Calculated properties

NiZnAl (space group P4_2/mmc) was studied in DFT-HSE06, where its computed bandgap energy equals 0.0 eV. Within DFT (LDA), Pt2CuAs (space group Fm-3m) is found to have a computed bandgap energy of 0.0 eV. GaAl2P2Sb (space group I-4m2) (at 2 GPa) was studied in DD-RSH-CAM, where its computed bandgap energy equals 1.5 eV. Within r²SCAN+rVV10, VPt2S3Se3 (space group P3m1) is found to have a computed bandgap energy of 0.0 eV. Within DFT (LDA), HfZrMoZn (space group P4mm) is found to have a computed bandgap energy of 0.0 eV. Within DFT-HSE06, LaAu2Cu2 (space group I4/mmm) is found to have a computed bandgap energy of 0.0 eV. Experimentally, CdSnO3 (R-3) has a band gap of 3.07 eV (ilmenite). Within HSEsol+SOC, ilmenite cadmium metastannate is found to have a computed bandgap energy of 2.9 eV. Within DFT-PBEsol, Pb5CdS5Se (space group P3m1) is found to have a computed bandgap energy of 0.3 eV. Sc2InYN4 (space group Cm) was studied in DFT-r2SCAN, where its computed bandgap energy equals 1.4 eV. Within WC+SOC, HfTaInAl (space group P4mm) is found to have a computed bandgap energy of 0.0 eV. Within DFT-HSE06, In3GaP3As (space group Cm) (-2.4% (001) biaxial strain) is found to have a computed bandgap energy of 1.2 eV. ZnScZr2 (space group P4mm) (on the lattice of MgScZr2) was studied in DFT (LDA), where its computed bandgap energy equals 0.0 eV. BaPdZnAl (space group R3m) was studied in rMS-RPBEl, where its computed bandgap energy equals 0.0 eV. When Ba0.25Sr0.75TiO3 (alloy, Pm-3m) is measured, the band gap is 3.4 eV (film, UV-vis spectrophotometry). BaSr3Ti4O12 (space group P4/mmm) was studied in GW (G₀W₀@r²SCAN), where its computed bandgap energy equals 3.3 eV. titanium(II) chloride (space group R3m) was studied in LC-ωPBE, where its computed bandgap energy equals 5.1 eV. InCu2Sb (space group R-3m) was studied in DFT-r2SCAN, where its computed bandgap energy equals 0.0 eV. Ba2H3Br (space group P-3m1) was studied in LAK, where its computed bandgap energy equals 2.8 eV. Ta4SnC2As (space group P-6m2) was studied in SOGGA, where its computed bandgap energy equals 0.0 eV. Within sX-LDA, Au2CdSiTe4 (space group I-42m) is found to have a computed bandgap energy of 0.3 eV. Within mBEEF, SnSi3CGe3 (space group Pm) is found to have a computed bandgap energy of 0.0 eV. Within DFT-HSE06, Ta2Co3Ru3 (space group Fmmm) is found to have a computed bandgap energy of 0.0 eV. Within DFT (LDA), Ta10VMo (space group C2/m) is found to have a computed bandgap energy of 0.0 eV. TaNbW6 (space group Cmmm) was studied in DFT (LDA), where its computed bandgap energy equals 0.0 eV. Within HSE12s, NbInSn (space group Cmcm) is found to have a computed bandgap energy of 0.0 eV.